Relaxed structures from a DFT study of Sc on Al's site in AlF3 (R-3c)

They can include metastable forms and reference structures, such as a clean host or a free molecule. Learned potentials proposed many of the starting structures, and made any amorphous part.

A periodic cell (Al15F48Sc, charge +1, net moment 1 μB), relaxed in HSE06:
64
Lattice="-4.884 -8.4593 0 -9.768 0 0 -4.884 -2.8198 -8.323" pbc="T T T"
Al -12.198 -7.055 -8.316
Al -9.775 -2.822 -8.321
Sc -9.703 -11.143 -8.204
F -6.856 -5.528 -7.405
F -14.287 -9.878 -7.271
F -11.109 -8.149 -7.348
F -16.046 -8.035 -7.297
F -13.584 -7.433 -7.268
F -11.233 -3.203 -7.319
F -8.708 -7.286 -7.197
F -11.742 -5.696 -7.243
F -13.631 -4.087 -7.235
F -8.793 -3.883 -7.243
F -9.061 -9.702 -7.135
F -6.437 -3.052 -7.149
Al -14.647 -8.456 -6.246
Al -9.739 -8.373 -6.177
Al -12.163 -4.281 -6.213
Al -7.372 -4.232 -6.199
F -10.782 -9.533 -5.258
F -8.326 -5.403 -5.254
F -12.623 -2.81 -5.25
F -15.709 -9.475 -5.215
F -13.25 -8.861 -5.193
F -15.015 -7.046 -5.213
F -10.299 -7.03 -5.199
F -5.899 -4.599 -5.234
F -10.72 -4.547 -5.188
F -13.164 -5.295 -5.128
F -7.794 -2.874 -5.087
F -8.357 -8.705 -5.044
Al -12.195 -9.858 -4.168
Al -9.75 -5.689 -4.195
Al -14.65 -5.645 -4.167
Al -12.204 -1.435 -4.176
F -11.753 -8.404 -3.215
F -8.777 -6.801 -3.162
F -6.367 -6.029 -3.207
F -9.174 -4.336 -3.173
F -11.102 -2.571 -3.244
F -13.631 -6.678 -3.095
F -11.159 -5.913 -3.103
F -4.533 -4.24 -3.119
F -6.298 -2.419 -3.121
F -3.809 -1.82 -3.112
F -6.833 -8.573 -2.98
F -8.756 -1.732 -3.027
Al -9.7 -3.001 -2.235
Al -12.157 -7.03 -2.125
Al -7.368 -7.018 -2.1
Al -4.889 -2.821 -2.086
F -13.12 -8.205 -1.171
F -10.748 -7.395 -1.072
F -5.91 -7.238 -1.103
F -7.788 -5.579 -1.096
F -10.786 -3.857 -1.116
F -5.954 -3.845 -1.07
F -3.475 -3.217 -1.052
F -10.822 -1.429 -1.131
F -5.25 -1.402 -1.055
F -8.313 -8.076 -0.998
F -12.603 -5.669 -1.001
F -8.436 -3.108 -0.987
Al -2.449 -4.22 -0.001

A periodic cell (Al15F48Sc, charge -1, atomic moments summing to 0.8 μB), relaxed in r2SCAN with forces of up to 0.24 eV/Å left:
64
Lattice="-4.884 -8.4593 0 -9.768 0 0 -4.884 -2.8198 -8.323" pbc="T T T"
F -14.246 -9.881 -7.276
F -11.164 -8.151 -7.323
F -16.07 -8.088 -7.275
F -13.614 -7.404 -7.27
F -6.903 -5.596 -7.333
F -11.213 -3.171 -7.301
F -8.739 -7.308 -7.24
F -11.69 -5.711 -7.238
F -13.595 -4.177 -7.157
F -8.853 -3.941 -7.25
F -6.624 -2.961 -7.155
F -9.103 -9.752 -7.114
Al -14.646 -8.464 -6.253
Al -9.744 -8.426 -6.214
Al -12.169 -4.275 -6.215
Al -7.364 -4.219 -6.232
F -5.859 -4.569 -5.258
F -15.684 -9.5 -5.222
F -10.784 -9.547 -5.228
F -13.229 -8.841 -5.224
F -15.027 -7.047 -5.219
F -10.245 -7.025 -5.211
F -8.323 -5.36 -5.211
F -10.72 -4.532 -5.198
F -12.637 -2.806 -5.235
F -8.354 -8.705 -5.072
F -13.115 -5.334 -5.066
F -7.814 -2.895 -5.064
Al -14.649 -5.643 -4.168
Al -9.766 -5.644 -4.167
Al -12.207 -1.414 -4.168
Al -7.324 -1.414 -4.167
F -11.718 -8.392 -3.27
F -6.415 -5.956 -3.268
F -11.175 -2.581 -3.261
F -6.894 -8.482 -3.098
F -8.814 -6.757 -3.137
F -13.672 -6.718 -3.075
F -11.209 -5.928 -3.123
F -9.285 -4.263 -3.125
F -4.503 -4.241 -3.114
F -6.301 -2.447 -3.111
F -3.846 -1.787 -3.112
F -8.748 -1.739 -3.107
Al -12.167 -7.069 -2.099
Al -7.365 -7.011 -2.122
Al -9.784 -2.863 -2.12
Al -4.885 -2.824 -2.082
F -12.908 -8.326 -1.179
F -5.939 -7.114 -1.178
F -10.427 -1.537 -1.221
F -10.677 -7.346 -1.085
F -7.839 -5.576 -1.095
F -10.792 -3.977 -1.094
F -5.915 -3.883 -1.063
F -3.46 -3.199 -1.06
F -5.283 -1.406 -1.058
F -8.315 -8.117 -1.032
F -12.629 -5.69 -1.002
F -8.365 -3.136 -1.011
Al -12.207 -4.234 -0.005
Al -7.323 -4.233 -0.005
Sc -9.757 -0.006 -0.001
Al -4.882 -0.004 -0.006
